Simulation summary

PBE+D3(BJ) run on Cd₂PI in R3m, No. 160, (0001)-plane biaxial strain: -0.5% finished: volume per atom = 30.9 Å^3/atom
PET-OMAD-S (machine-learned potential) run on luzonite-type Ga₃AlAs₄, at 2 GPa finished: volume per atom = 22.1 Å^3/atom
r2SCAN run on SnGeSi₂O₈ in Cmmm, No. 65 finished: volume per atom = 9.2 Å^3/atom
LDA run on SnCdS₂ in P4mm, No. 99, at 1.5 GPa finished: volume per atom = 21.1 Å^3/atom
GFN1-xTB (tight binding) run on CoPtNi₂Si₄ in P2₁/m, No. 11 (remark: doubtful: it relaxed to a cell whose proportions differ from the given one's by over 8%) finished: volume per atom = 14.0 Å^3/atom
SevenNet-l3i5 (machine-learned potential) run on CuZn₂Te₃ in P3m1, No. 156, at 2 GPa finished: volume per atom = 27.1 Å^3/atom
PBE+D3(BJ) run on Ba₂AuInCl₈ in P4mm, No. 99 finished: volume per atom = 29.0 Å^3/atom
r2SCAN run on ScLuO₃ in P3m1, No. 156 finished: volume per atom = 11.7 Å^3/atom
r2SCAN+rVV10 run on wolfram (W) in Im3̄m, No. 229 finished: volume per atom = 15.9 Å^3/atom; vs experimental value: volume 15.85 Å³/atom (298 K, diffraction)
SevenNet-l3i5+D3(BJ) (machine-learned potential) run on CdMnSe₂ in P3m1, No. 156 finished: volume per atom = 26.8 Å^3/atom
PBEsol run on Ni₅AuSn₂ in Amm2, No. 38, uniaxial [010] strain of -1.5% finished: volume per atom = 13.4 Å^3/atom
SevenNet-l3i5 (machine-learned potential) run on RuCoNi₂ in F4̄3m, No. 216 finished: volume per atom = 11.6 Å^3/atom
MACE-MPA-0 (machine-learned potential) run on Nb₂WTiO₈ in Pm, No. 6, (001)-plane biaxial strain: -0.8% finished: volume per atom = 11.9 Å^3/atom
r2SCAN run on Zr₂TaMoSi₄ in Pmm2, No. 25 finished: volume per atom = 16.8 Å^3/atom
r2SCAN run on TaGe in P6₃/mmc, No. 194 finished: volume per atom = 21.7 Å^3/atom
PET-MAD-S 1.6 (machine-learned potential) run on potassium yttrium tetrafluoride (KYF₄) in R3̄m, No. 166, uniaxial [112̄0] strain of -2.4% finished: volume per atom = 15.7 Å^3/atom; vs experimental value: unstrained KYF4 (P32): volume 16.39 Å³/atom (293 K, diffraction)